Simulation summary

r2SCAN+rVV10 predicts that BiHgO2Cl [No. 62] has a magnetization M of 0.0 μ_B/atom.
HSE06+D3 gives In2GaGeS3 [No. 164] a calculated minimum direct band gap of 0.79 eV, a calculated SOC-corrected band gap of 0.68 eV, a density of 4.70 g/cc and a decomposition energy ΔEd (compound minus competing phases) of 45 meV per atom.
r2SCAN gives AgCuZnSiTe4 [No. 7] an energy of cohesion of 2.97 eV per atom.
r2SCAN, for the best-conducting or the mean polarisation gives AgPd2Al5O8(OH)2 [No. 10] (remark: above a zero of ε1 at 0.84 eV that is too damped to count) a lowest plasmon energy (best-conducting or mean polarization) of 2.17 eV.
PBEsol predicts that CaZn [Pm-3m] has a V/N of 24 Å3/atom.
r2SCAN+DMFT at 600 K with U = 9 eV, J = 1 eV, no U on the anions and a fixed double counting, paramagnetic, from the conductivity under 0.5 eV gives LiFeAs (lithium iron arsenide) [No. 119] (u: 9.0, j: 1.0, double counting: fixed, bands: r2scan, kelvin: 600, wavelength: 5000) a DMFT plasma frequency from the optical conductivity below 0.5 eV of 2.90 eV.
r2SCAN+U gives the (010) surface of LiNiSbO4 [Pmc21] a surface energy σ of 0.6 J/m^2.
r2SCAN+rVV10 predicts that the (11-23) NaGeN surface [No. 160] (remark: may be polar) has a surface energy σ of 1.1 J/m^2.
Boltzmann equation in r2SCAN+rVV10 gives K3AgAl4O8 [No. 4] a relative coherence contribution to the lattice thermal conductivity at 300 K (dispersion-corrected r2SCAN) of 60 %, a κph anisotropy ratio (max/min, 300 K, r2SCAN-BTE) of 1.27, a κ_lat along the lowest-conductivity axis (T = 300 K, BTE, r²SCAN) of 1.21 W/(m K), a mean relative phonon linewidth at 300 K (dispersion-corrected r2SCAN) of 6.9 % and a BTE-calculated mean phonon thermal conductivity κph at 300 K using the r²SCAN functional of 1.42 W/(m K).
PBE0 predicts that LuCdF5 [No. 15] has a calculated minimum direct band gap of 7.41 eV, a density of 5.53 g/cc and a decomposition energy ΔEd (compound minus competing phases) of 46 meV per atom.
HSE06 gives BaAcScZrO6 [No. 1] a calculated minimum direct band gap of 5.51 eV and a calculated SOC-corrected band gap of 5.46 eV.
r2SCAN predicts that MgHf3CN3 [Pm-3m] has a polarised reflectance contrast ΔR at 555 nm of 0 points.
r2SCAN gives SrNdGaO4 [No. 63] a ΔHf of -2.9 eV per atom.
HSE06 gives Be2BPN4 [No. 121] a magnetization M of 0.0 μ_B/atom.
r2SCAN predicts that TaBeSi [No. 194] has a density of 9.51 g/cc, a decomposition energy ΔEd (compound minus competing phases) of 167 meV per atom, an energy of cohesion of 5.77 eV per atom and a density of states at the Fermi level of 0.30 per eV per atom.
HSE06 predicts that LiB6C [Amm2] has a magnetization M of 0.0 μ_B/atom.
r2SCAN predicts that Y3InS2 [No. 194] has a r2SCAN square-wire resistivity ρ (w = 8 nm, T = 300 K) of 114.5 micro-ohm cm.
In experiments on WSe2 (P63/mmc), the cohesive energy is 5.13 eV per atom (heats of formation). In experiments on WSe2 (hexagonal, P63/mmc), the density is 9 g/cm³. r2SCAN+rVV10 gives WSe2 (tungsten diselenide) [No. 187] a density of 9.13 g/cc, a decomposition energy ΔEd (compound minus competing phases) of -612 meV per atom and an energy of cohesion of 5.21 eV per atom.
PBEsol gives Zr3B3N [Cmcm] a magnetization M of 0.0 μ_B/atom.
HSE06 gives Sc2CO [Fd-3m] a calculated minimum direct band gap of 0.58 eV, a density of 4.10 g/cc and a decomposition energy ΔEd (compound minus competing phases) of 22 meV per atom.
r2SCAN predicts that Ag6MoSiO8 [I41/amd] has a magnetization M of 0.0 μ_B/atom.
r2SCAN, from the optical spectrum predicts that BaZr2N3 [No. 164] has a Drude plasma frequency of 4.21 eV.
r2SCAN gives Zr7NbW [No. 146] a ΔHf of 0.1 eV per atom.
HSE06 predicts that K4ZnSeS2 [P-1] has a calculated band gap Eg of 2.9 eV.
r2SCAN predicts that CaGdTiNbO7 [Imma] has a maximum on-site magnetic moment of 6.83 Bohr magnetons, a magnetization of 0.00 T and an energetic preference for ferromagnetism over the lowest-lying alternative ordering of -1 meV per magnetic atom.
derived from AMSET without the carriers' screening of phonons (r2SCAN's bands fitted to HSE06's, with spin-orbit coupling), and from the phonons' Boltzmann equation (r2SCAN) gives BaMg2Bi2 [No. 164] (temperature: 300) a maximum p-type thermoelectric figure of merit at 900 K (κL scaled from 300 K) of 0.53.
PBE0 gives Na4Al2TaNbO10 [No. 6] a ΔHf of -2.7 eV per atom.
Boltzmann equation in r2SCAN+U gives La2Cu2O5 [No. 62] (temperature: 300) (remark: without scattering by spins) an average lattice thermal conductivity at 300 K from the Boltzmann transport equation with r2SCAN+U of 6.62 W/(m K), a smallest principal value of the lattice thermal conductivity tensor at 300 K from the Boltzmann transport equation with r²SCAN+U of 6.05 W/(m K) and a lattice thermal conductivity anisotropy κ_max/κ_min at 300 K (r2SCAN+U, BTE) of 1.19.
When Cu2CdSiS4 (Pmn21) is measured, the volume is 19.24 Å³/atom (diffraction). HSE06 gives Cu2CdSiS4 [Pmn21] a V/N of 19 Å3/atom.
HSE06 predicts that Cs7AgPb8 [No. 205] has a calculated band gap Eg of 1.1 eV.
r2SCAN predicts that Cs2Cu5NiSe6 [No. 115] has a magnetization M of 0.0 μ_B/atom.
PBE0 predicts that AcZrNbO6 [No. 10] has a ΔHf of -3.4 eV per atom.